{"compound": "Si2GeN4", "space_group": "P21/m", "system": "+2% uniaxial strain along [010]", "method": "HSE06@PBE", "calculated band-gap energy [eV]": 5.0}
{"compound": "gallium(III) antimonide (GaSb)", "space_group": "I-4m2", "system": "at 1 GPa", "experimental value": "GaSb (zincblende, F-43m) at ambient pressure: band gap = 0.75 eV (300 K)", "method": "DFT (PBEsol)", "calculated band-gap energy [eV]": 0.0}
{"compound": "Ba3Si6N2O12", "space_group": "P-3", "system": "-1% uniaxial strain along [1-100]", "experimental value": "unstrained Ba3Si6N2O12 (P-3): optical gap = 5.25 eV (powder, Tauc plot with exponent 1/2, diffuse reflectance)", "method": "r2SCAN meta-GGA", "calculated band-gap energy [eV]": 5.3}
{"compound": "rutile titania", "space_group": "P42/mnm", "system": "+3.6% biaxial strain in the (001) plane", "experimental value": "unstrained TiO2 (rutile, P42/mnm): band gap = 3.0 eV (bulk)", "method": "DFT-LDA", "calculated band-gap energy [eV]": 1.9}
{"compound": "germanium(II) sulfide (GeS)", "system": "2D slab, -1% biaxial strain in its plane", "method": "HSE06@PBE", "calculated band-gap energy [eV]": 2.2}
{"compound": "zinc-blende Si0.5Ge0.5", "experimental value": "Si0.5Ge0.5 (alloy, amorphous): optical gap = 1.43 eV (film, hydrogenated a-Si,Ge:H, about 50 at.% Ge, magnetron sputtered, Tauc plot)", "method": "PBE0", "calculated band-gap energy [eV]": 1.8}
{"compound": "BaSrSi4", "space_group": "P2/m", "method": "r2SCAN+D3(BJ)", "calculated band-gap energy [eV]": 0.0}
{"compound": "ordered W0.25Mo0.75Te2", "space_group": "Pm", "system": "-1% biaxial strain in the (001) plane", "method": "DFT-LDA", "calculated band-gap energy [eV]": 0.0}
{"compound": "Li7TaO6", "space_group": "R3", "method": "DFT (PBE)", "calculated band-gap energy [eV]": 4.5}
{"compound": "GeSi2O6", "space_group": "C222", "method": "RPBE", "calculated band-gap energy [eV]": 4.7}
{"compound": "3C-carborundum", "space_group": "F-43m", "system": "+1% biaxial strain in the (001) plane", "experimental value": "unstrained SiC (3C, F-43m): band gap = 2.2 eV (298 K)", "method": "PBE+D3", "calculated band-gap energy [eV]": 1.2}
{"compound": "Li7Ag2N3", "space_group": "R-3m", "method": "DFT-LDA", "calculated band-gap energy [eV]": 0.3}
{"compound": "Mg2SnGeO6", "space_group": "R3", "system": "+1.6% uniaxial strain along [1-100], other dimensions held", "method": "DFT (PBEsol)", "calculated band-gap energy [eV]": 3.0}
{"compound": "CuPt-ordered GaP0.5As0.5", "experimental value": "GaP0.5As0.5 (alloy, F-43m): band gap = 2.05 eV", "method": "HSE06 hybrid DFT", "calculated band-gap energy [eV]": 1.9}
{"compound": "ilmenite-type zinc metagermanate", "space_group": "R-3", "system": "+0.5% biaxial strain in the (10-10) plane", "method": "HSE06@PBE", "calculated band-gap energy [eV]": 3.8}
{"compound": "AuGaSSe", "system": "sheet", "method": "HSEsol", "calculated band-gap energy [eV]": 0.0}
{"compound": "Nb7MoN8", "space_group": "Pmm2", "system": "+2.4% biaxial strain in the (010) plane", "method": "rev-vdW-DF2", "calculated band-gap energy [eV]": 0.0}
{"compound": "Zr3Ge3N8", "space_group": "Imm2", "method": "HSEsol", "calculated band-gap energy [eV]": 1.8}
{"compound": "Ga5SbN4As2", "space_group": "P3m1", "method": "HSE06 hybrid DFT", "calculated band-gap energy [eV]": 0.0}
{"compound": "ZnTe2O5", "space_group": "Pbcn", "method": "HSE06 hybrid DFT", "calculated band-gap energy [eV]": 3.3}
{"compound": "HfSnO4", "space_group": "P-4m2", "method": "GW (G0W0@LDA)", "calculated band-gap energy [eV]": 3.4}
{"compound": "SnBi2S6", "space_group": "R3", "system": "-1% biaxial strain in the (0001) plane", "method": "PBE+D3(BJ)", "calculated band-gap energy [eV]": 0.0}
{"compound": "boron nitride (BN)", "space_group": "P63/mmc", "system": "started as NiAs type", "experimental value": "BN (hexagonal, P63/mmc): band gap = 5.9 eV", "method": "HSE06 hybrid DFT", "calculated band-gap energy [eV]": 2.5}
{"compound": "ordered Mg0.4Cd0.6O", "space_group": "R3m", "method": "DFT (PBEsol)", "remark": "doubtful: the gap is so narrow that the bands may be crossed or inverted", "calculated band-gap energy [eV]": 0.1}
{"compound": "InGaO3", "space_group": "R3c", "experimental value": "InGaO3 (β-Ga2O3 type, C2/m): band gap = 3.3 eV (approximate)", "method": "TASK", "calculated band-gap energy [eV]": 3.3}
{"compound": "ScPbSbBr2", "space_group": "P-6m2", "method": "rVV10", "calculated band-gap energy [eV]": 0.4}
{"compound": "ScBa2TaO6", "space_group": "P4/mmm", "system": "P4/mmm order with 33% unlike pairs", "experimental value": "ScBa2TaO6 (Fm-3m): band gap = 4.66 eV (powder, diffuse reflectance)", "method": "DFT (PBEsol)", "calculated band-gap energy [eV]": 1.1}
{"compound": "Sr2HfZrO6", "space_group": "P4/mcc", "method": "HSE06@PBE", "calculated band-gap energy [eV]": 5.6}
{"compound": "TaPF", "space_group": "P3m1", "method": "r2SCAN+rVV10", "calculated band-gap energy [eV]": 0.0}
{"compound": "In2GaAlAs4", "space_group": "Cm", "method": "HSE06@PBE", "calculated band-gap energy [eV]": 0.9}
{"compound": "GeZrO3", "space_group": "I4/m", "method": "DFT-LDA", "calculated band-gap energy [eV]": 1.8}
{"compound": "AlB5N6", "space_group": "Amm2", "method": "HSE06@PBE", "calculated band-gap energy [eV]": 4.7}